Calculated properties

We ran r²SCAN on Al1 Ti1 (R-3m) (remark: the magnetic order is undecided) and found that its maximum atomic magnetic moment μ_max is 0.59 μB, its saturation magnetization is 0.28 T and its magnitude of the spin polarisation P at the Fermi energy is 13 %.

We ran r²SCAN on a spinel ZnSc2O4(100) slab (remark: may be polar) and found that its surface energy per unit area is 1.73 J/m^2.

When Mn2Co3Si (P63/mmc) is calculated with r²SCAN, the bulk modulus B0 is 165 GPa.

We ran r2SCAN+U on Mo7 O56 P16 V1 (P-1) and found that its maximum atomic magnetic moment μ_max is 1.15 μB, its saturation magnetization is 0.17 T and its magnetic energy difference ΔE = E_other − EFM (lowest-energy other order) is 2 meV per magnetic atom.

When ScRuAl (P-6m2) is calculated with r²SCAN, the heat of formation is -0.50 eV per atom.

When SrCaTi2O6 (Pmc21) is calculated with r²SCAN, the mean atomic volume is 11.6 Å3/atom.

We ran r²SCAN on a Cu5 S7 Sn2(22-3) slab (C2) (remark: on the first side of (22−3), O next to Sn, H to S) and found that its r2SCAN activation energy for dissociation of adsorbed H2O is 0.30 eV, its transition-state energy ETS for dissociative adsorption of H2O (r²SCAN) is -0.838 eV and its r2SCAN final-state (FS) energy of H2O split into neighbouring adsorbates is -1.14 eV.

We ran r²SCAN on Cu2 Pt3 Sr1 (P6/mmm) (remark: −3.02 eV and −2.85 eV on other faces) and found that its S adsorption energy (r2SCAN) is -2.29 eV.

When double perovskite Sr2SmSbO6 is calculated with DD-RSH-CAM (remark: 4f levels left out), the calculated Eg is 7.16 eV.

When B2 FeCo is calculated with r2SCAN+rVV10, the mean atomic volume is 11.3 Å3/atom. Measurements on it find a volume of 11.66 Å³/atom (diffraction).

When USi3 (Pm-3m) is calculated with r²SCAN, the modulus of elasticity in shear is 97 GPa and the Young's modulus E is 230 GPa.

We ran r²SCAN on a tetragonal V5Si3(321) slab and found that its surface energy per unit area is 2.66 J/m^2.